DFT results

Calculations on a neutral Li vacancy in β-LiPb (Pm-3m) (32-atom cell, Pb-rich) with PBE+D3(BJ) (remark: doubtful: it includes the strain energy of another functional's geometry) yield an E<sub>form</sub> of 0.42 eV.
With PBEsol, we obtain for a neutral tantalum vacancy (VTa) (site 2 of 2) in LiAgTa<sub>2</sub>O<sub>6</sub> (No. 146) (supercell size: 40 atoms) a total spin moment per cell of 1 μ_B and a maximum site-projected spin moment of 0.288 μ_B.
Calculations on LiSiNO (100) (No. 29) (7.9 Å thick layer) with PBEsol yield an E<sub>vac</sub> − E<sub>CBM</sub> of 2.56 eV.
Calculations on lanthanum yttrium oxide (11-20) (No. 156) (7.6 Å thick layer) with MS2 yield an ionization potential of 4.21 eV.
Calculations on the (010) surface of LaSeBr (Pnma) (6.8 Å film) with PBE yield an E<sub>vac</sub> − E<sub>CBM</sub> of 4.19 eV.
Calculations on a neutral selenium vacancy (VSe) in a sheet of NbSSe (supercell size: 36 atoms) with vdW-DF-cx (remark: doubtful) yield a vacuum work function of 5.76 eV.
With PBE+D3(BJ), we obtain for a freestanding sheet of NbSeTe (No. 164) (1L nanosheet) a cleaving energy of 0.59 J m⁻².
With r2SCAN, we obtain for a neutral tantalum vacancy (VTa) in TaCoSb (No. 216) (24-atom supercell, referenced to the pure elements) (remark: doubtful: it includes the strain energy of another functional's geometry) an E<sub>form</sub> of -2.97 eV.
Calculations on Fe<sub>3</sub>MnPtNi (110) (No. 99) (5.4 Å thick layer) with PBEsol yield a magnetic moment per atom of 2.23 Bohr magnetons per atom.
Calculations on CoNiGeSi (100) (No. 4) (13.7 Å thick layer) with LDA (remark: doubtful: it includes the strain energy of another functional's geometry) yield a surface energy σ of 1.34 J m⁻².
Calculations on substitutional titanium on the zirconium site (TiZr) in ZrWCO (No. 160) (site fraction 1/7) with PBEsol yield a substitutional energy of -0.16 eV.
Calculations on K2Na3Ag3Se4 (Cm) with PBE yield an electron effective mass of 0.25 mₑ.
With PBEsol, we obtain for GaB<sub>2</sub>As<sub>3</sub> (110) (No. 36) (5.4 Å thick layer) a calculated energy band gap of 0.67 eV.
Calculations on Na2TaNbO6 (R-3) with PBE yield a calculated E<sub>g</sub>^dir of 2.292 eV.
Calculations on a sheet of BiSbSe3 (C2/m) (2 layers) with revPBE+D3(BJ) (remark: doubtful: differences from other cells or methods may come from unequal k-meshes, smearings or other settings) yield an electron effective mass of 0.21 mₑ.
Calculations on the (100) surface of WAlBi (I4mm) (5.3 Å film) with WC yield a near-Fermi-level density of states (DOS, window half-width ≈ 0.2 eV) of 0.687 states/eV per atom.
Calculations on the (110) surface of zinc-blende BeS (F-43m) (15.5 Å film) with PBEsol yield an ionization potential of 6.43 eV.
With LDA, we obtain for substitutional fluorine on the oxygen site (FO) (2-fold site) in Ruddlesden-Popper barium orthoplumbate (No. 139) (5% F-doped) a calculated widest gap in the density of states around E<sub>F</sub> of 0.894 eV and a calculated E<sub>LUMO</sub> − E<sub>HOMO</sub> of 0.000 eV. Experiment gives undoped Ba2PbO4 (tetragonal, I4/mmm) a band gap of 1.7 eV (powder).
With PET-MAD-S 1.6 (machine-learned potential), we obtain for ordered Al<sub>0.625</sub>Ga<sub>0.375</sub>As<sub>0.5</sub>Sb<sub>0.5</sub> (No. 6) a modulus of rigidity (Hill average) of 33.13 GPa, a polycrystalline Young's modulus (Hill) of 83.50 GPa, a maximum zone-centre vibrational frequency of the computational cell of 365.6 cm⁻¹, a ΔE<sub>mix</sub> vs. R3m Ga<sub>2</sub>AsSb and R3m Al<sub>2</sub>AsSb of 12.77 meV atom⁻¹, an isotropic Poisson ratio (VRH) of 0.260 and an empirical-model Hv of 5.003 GPa.
Calculations on silicon carbide (010) (No. 8) (8.4 Å thick layer) with Tersoff (force field) yield a surface energy σ of 0.89 J m⁻². Experiment gives SiC (phase not stated) a mean surface energy of 2.8 J/m² (ceramic).
With PBEsol, we obtain for Sc<sub>3</sub>RuC<sub>4</sub> (100) (No. 71) (4.9 Å thick layer) a surface energy σ of 2.40 J m⁻².
With PBE, we obtain for a neutral native tellurium interstitial (Te<sub>i</sub>) in manganese telluride (No. 164) (36-site supercell, μ_Mn at the Mn-rich limit) (remark: doubtful: it includes the strain energy of another functional's geometry) an E<sub>form</sub> of 4.20 eV.
Calculations on a neutral manganese-on-zirconium antisite (MnZr) in C15 ZrMn<sub>2</sub> (supercell size: 24 atoms) with PBEsol yield a spin polarisation near the Fermi level of 24.45 % and a maximum site-projected spin moment of 3.108 μ_B.
With HSE06@PBE, we obtain for Ag<sub>3</sub>Cl<sub>2</sub>Br (100) (No. 71) (8.0 Å thick layer) an ionization potential of 6.90 eV.
Calculations on the (110) surface of Li2ClBr (P4/mmm) (10.7 Å film) with HSE06@PBE yield a calculated E<sub>g</sub>^dir of 6.520 eV.
Calculations on Ag<sub>6</sub>AsPS<sub>8</sub> (No. 6) with PBEsol yield a density of 4.949 g/cm3, an average nearest-neighbor distance ⟨d<sub>NN</sub>⟩ of 2.265 angstrom, a unit-cell edge length a of 6.505 angstrom, a unit-cell parameter b of 7.640 angstrom, a c-axis length of 6.815 angstrom and a β angle of the conventional unit cell of 90.01 deg.
Calculations on NiAgIn<sub>3</sub> (11-20) (No. 156) (7.0 Å thick layer) with PBEsol yield a near-Fermi-level density of states (DOS, window half-width ≈ 0.2 eV) of 0.482 states/eV per atom.
Calculations on ordered In<sub>0.5</sub>GaAl<sub>0.5</sub>O<sub>3</sub> (No. 146) with PBEsol+D3(BJ) (remark: doubtful: it includes the strain energy of another functional's geometry) yield a heat of formation of -2.18 eV atom⁻¹.
Calculations on WPtPd (100) (No. 44) (4.1 Å thick layer) with PBEsol yield a near-Fermi-level density of states (DOS, window half-width ≈ 0.2 eV) of 1.015 states/eV per atom.
Calculations on Li<sub>3</sub>TlTeSe<sub>2</sub> (No. 123) with PBEsol yield a heat of formation of -0.61 eV atom⁻¹.
Calculations on Mo (Im-3m) with EAM (force field) yield a polycrystalline P-wave velocity of 6.465 km/s, a polycrystalline shear wave velocity of 3.483 km/s and a θ<sub>D</sub> from elastic constants of 463.0 K. Experimentally, it has a longitudinal speed of sound of 6250 m/s (bcc), a transverse speed of sound of 3497 m/s (bcc, polycrystal) and a Debye temperature of 423 K (compiled low-temperature limit).
With PBE+D3(BJ), we obtain for a freestanding sheet of AuInSe<sub>2</sub> (No. 160) (1L nanosheet) (remark: doubtful: the k-points may have missed a band edge, or a crossing of bands) an E<sub>vac</sub> − E<sub>CBM</sub> of 4.44 eV.